HfSiO4 (space group Cmmm), +4.5% shear strain between [010] and [100] / GGA-PBEsol / calculated direct band gap 1.842 eV
lanthanum scandium nitride (LaSc3N4) (space group Cmmm) / PBE0 / calculated direct band gap 1.534 eV
cubic PbTiO3 (space group Pm-3m), started as Pmmm / LDA / calculated direct band gap 1.517 eV
FeGaO3 (space group R32), at 4 GPa / HSE / calculated direct band gap 3.862 eV / largest on-site spin moment 3.922 μ_B [experimental value: FeGaO3 (Pna21) at ambient pressure: ordered moment 4.5 μB (for Fe, Fe2 site); FeGaO3 (rhombohedral, R3c): band gap 2.26 eV (film, nanostructure, UV-vis absorption)]
titanium oxide (TiO2) (space group Pnma), +2.25% shear strain between [100] and [001] / GGA-PBE / calculated direct band gap 3.322 eV [experimental value: unstrained TiO2 (anatase, I41/amd): smallest direct gap 3.5 eV]
cesium niobium fluoride (CsNbF6) (space group R-3), -1.5% uniaxial strain along [0001] / LDA / calculated direct band gap 5.627 eV
hafnium zirconium sulfide (Hf2ZrS6) (space group R-3), +0.75% biaxial strain in the (0001) plane / LDA / calculated direct band gap 1.370 eV
PbSbAsO6 (space group P-31c), +2.4% biaxial strain in the (0001) plane / LDA / calculated direct band gap 1.787 eV
Al5P2As3 (space group Imm2) / r²SCAN / calculated direct band gap 1.673 eV
h-BN (space group P63/mmc), -3% uniaxial strain along [11-20] / GGA-PBE / calculated direct band gap 3.614 eV [experimental value: BN (hexagonal (layered), P63/mmc): smallest direct gap 6.42 eV (film, 300 K, photocurrent excitation spectroscopy)]
SnTiO2Se (space group Pmm2) / LAK (remark: doubtful: the gap is so narrow that the bands may be crossed or inverted) / calculated direct band gap 0.823 eV
Sb3GaAs4 (space group R3m) / r²SCAN / calculated direct band gap 0.686 eV
Ba2ZrPbO6 (space group P4/mmm), +1.2% biaxial strain in the (001) plane / HSE06@PBE / calculated direct band gap 2.262 eV
Mo4Se4TeS3 (space group Cm) / LDA / calculated direct band gap 1.157 eV
tin oxide (SnO2) (space group Fd-3m) / B3LYP / calculated direct band gap 3.167 eV [experimental value: SnO2 (rutile, P42/mnm): band gap 3.7 eV (0 K)]
CsCl-type CsI (space group Pm-3m), -2.4% biaxial strain in the (110) plane / GW (G0W0@LDA) / calculated direct band gap 5.589 eV [experimental value: unstrained CsI (Pm-3m): band gap 6.37 eV]
Cs2AuInCl6 (space group Pmn21), on the lattice of Cs2AuInBr6 / PBE+D3 / calculated direct band gap 1.093 eV
Mg2Pb3S4Se (space group Imm2), +2% biaxial strain in the (001) plane / rev-vdW-DF2 / calculated direct band gap 1.163 eV
Mg2PBr (space group R3m), on the lattice of Mg2PI / GW (G0W0@PBE) / calculated direct band gap 1.400 eV
Ga2AlAs2Sb (space group I-4m2), -0.5% biaxial strain in the (001) plane / HSE / calculated direct band gap 0.976 eV
zinc-blende ScN / LDA / calculated direct band gap 2.303 eV [experimental value: ScN (rock-salt, Fm-3m): smallest direct gap 2.1 eV]
Al2NP (space group P-6m2) / HSE / calculated direct band gap 1.810 eV
fluorite-type BaF2, +0.8% uniaxial strain along [111] / WC / calculated direct band gap 6.850 eV [experimental value: unstrained BaF2 (fluorite, Fm-3m): smallest direct gap 11.0 eV (single crystal, Γ15-Γ1 interband transition, above exciton peak, reflection spectra)]
Pb2TeS (space group P4/mmm), +3.6% shear strain between [110] and [001] / HSE / calculated direct band gap 0.552 eV